Mg2LiNi (P4/mmm, #123), on the lattice of Mg2PdNi by DFT-PBEsol → calculated energy gap 0.00 eV
15R-ZnS, +3.6% uniaxial strain along [11-20], other dimensions held by DFT-HSE06 → calculated energy gap 3.23 eV [experiment: unstrained ZnS (β, F-43m): band gap 3.6 eV (0 K)]
KCdTlCl6 (P312, #149) by DFT-HSE06 → calculated energy gap 3.72 eV
BaAu2Ga2 (I4/mmm, #139), +1.5% uniaxial strain along [001] by rSCAN → calculated energy gap 0.00 eV
Ge2STe (I-42d, #122) by DFT-HSE06 → calculated energy gap 0.00 eV
NiCoO2 (R-3m, #166), +3.6% biaxial strain in the (0001) plane by HISS → calculated energy gap 0.00 eV
RbK3Zn2Se4 (Cm) by r2SCAN+D3(BJ) → calculated energy gap 2.85 eV
Sc3InO (Pmmm, #47) by HISS → calculated energy gap 0.00 eV
HfIrCu (Cmcm, #63), -1.6% biaxial strain in the (010) plane by AM05 → calculated energy gap 0.00 eV
C38-type MnAlGe, -1% uniaxial strain along [001] by vdW-DF-cx → calculated energy gap 0.00 eV [experiment: unstrained MnAlGe (P4/nmm): band gap 0 eV (metallic, no gap)]
CaCO3 (C2/m, #12) by TASK → calculated energy gap 6.19 eV
Au3In (Pmm2) by r2SCAN+rVV10+SOC → calculated energy gap 0.00 eV
Ti6N (Cmmm, #65) by DFT-PBEsol → calculated energy gap 0.00 eV
K2ThBr6 (P-31m) by LDA (VWN) → calculated energy gap 3.98 eV
γ′-GaSe (R-3m) by r2SCAN0 → calculated energy gap 2.63 eV [experiment: GaSe (phase not stated): band gap 2.13 eV]
Y2NiCu (Amm2, #38), on the lattice of La2NiCu by DFT-HSE06 → calculated energy gap 0.00 eV